Calculated properties

Ge2SSe3 [C2] by PET-MAD-S 1.6 (machine-learned potential) → bulk modulus 22 GPa
CdZnSeTe [Pm], (001)-plane biaxial strain: +1% by PET-MAD-S 1.6+D3(BJ) (machine-learned potential) → volume 28 Å³/atom
orthorhombic perovskite BaTiO3 by WC → volume 13 Å³/atom; vs lab value: volume = 12.87 Å³/atom (diffraction)
ScAl3B2N6 [P3m1], at 16 GPa by DFT (PBE) → change in volume -6.807 %
WReS2Te2 [P-6m2] by PBE+D3(BJ) → volume 21 Å³/atom
Rb4CdMn3F12 [Cmmm] by PBE+U → lattice constant a 8.715 Å, lattice constant b 17.41 Å, lattice constant c 4.371 Å
MgZn4CdSe6 [C2] by PBE0@PBE → calculated band gap 3.0 eV
Al2AsSb [P-4m2], (001)-plane biaxial strain: +2% by MACE-MPA-0 (machine-learned potential) → energy relative to the unstrained cell 4.730 meV/atom, mean in-plane stress, positive in tension 1.398 GPa
SnSiO4 [P-42_1m] by DFT (PBEsol) → formation energy -2.2 eV/atom
Ge2SnZrO6 [Fm-3m] by MACE-MPA-0 (machine-learned potential) (remark: without LO-TO splitting) → highest zone-center phonon frequency 861 cm-1
CuMn2AsSe4 [Cm] by DFT (PBEsol) (remark: doubtful: the gap is so narrow that the bands may be inverted) → hole mass (harmonic mean over directions) 1.022 m_e
tetragonal ZrOS [P4/nmm], (001)-plane biaxial strain: -0.75% by r2SCAN meta-GGA → mean electron effective mass 0.43 m_e